- indium gallium arsenide (In3GaAs4) [P-4m2], at the lattice parameters of In3GaSb4: HSEsol theoretical band gap E_g 0.00 eV; vs expt.: unstrained In3GaAs4 (alloy, F-43m): band gap = 0.57 eV (13 K, photoluminescence)
- TaCuAl [I4mm]: r2SCAN+SOC theoretical band gap E_g 0.00 eV
- InGa2Al3As6 [Pmm2]: DD-PBE0 theoretical band gap E_g 1.36 eV
- Ga2In2S5Se [C2], -3% uniaxial deformation along [100]: SCAN0 theoretical band gap E_g 1.98 eV
- Ca4MgTe3S2 [Imm2]: HSE06 theoretical band gap E_g 2.49 eV
- AsCa2PS6 [R3]: LDA+SOC theoretical band gap E_g 2.01 eV
- rock-salt BaTe [Fm-3m], +3% biaxial strain in the (110) plane, other dimensions held: GW (G0W0@PBE) theoretical band gap E_g 2.62 eV
- HfPt2S4Se2 [P-3m1]: r2SCAN+rVV10 theoretical band gap E_g 0.86 eV
- tin selenide (Sn3Se4) [Pbam], at the lattice parameters of Pb3Se4: HSE06 theoretical band gap E_g 0.00 eV
- NbRe3 intermetallic [P42/mmc]: HSE06 theoretical band gap E_g 0.00 eV
- Sr2HfSe4 [Pbam], on the lattice of Sr2HfS4: DD-RSH-CAM theoretical band gap E_g 1.83 eV
- indium aluminum arsenide (In3Al2As5) [I-4m2], at the lattice parameters of In3Al2P5: HSE06 theoretical band gap E_g 1.67 eV
- MgNOSc [P4/mmm]: TASK theoretical band gap E_g 1.73 eV
- magnesium silver tin selenide (MgAg2SnSe4) [P-42m], [001] axis strained by +3%, remaining dimensions unchanged: LDA theoretical band gap E_g 0.00 eV
- chalcopyrite magnesium germanium diarsenide, pressurized to 3 GPa: HSE06 theoretical band gap E_g 1.79 eV
- Sc3AuGa2 intermetallic [P4/mmm]: HSE06 theoretical band gap E_g 0.00 eV
- AgAuAl2O4 [P-6m2], at 2.5 GPa: LDA theoretical band gap E_g 0.50 eV
- PbGe8Si3 [P3m1], +0.75% shear strain between [1-100] and [11-20]: HSE06 theoretical band gap E_g 0.15 eV
- gallium aluminum nitride (GaAlN2) [P3m1], +2.4% (10-10) biaxial strain: LC-ωPBE theoretical band gap E_g 9.13 eV
- SSr2Te [R3m], at the lattice parameters of Ba2STe: HSE12s theoretical band gap E_g 2.35 eV
- C2Ge5Si6Sn [R3m]: PBEsol theoretical band gap E_g 0.00 eV
- BCRb [P63/mmc]: LDA (VWN) theoretical band gap E_g 0.00 eV
- Cu2ZnSiO4 [C2/m]: HSE06 theoretical band gap E_g 2.61 eV
- Zr2Zn3In [Pmm2]: HSE12s theoretical band gap E_g 0.00 eV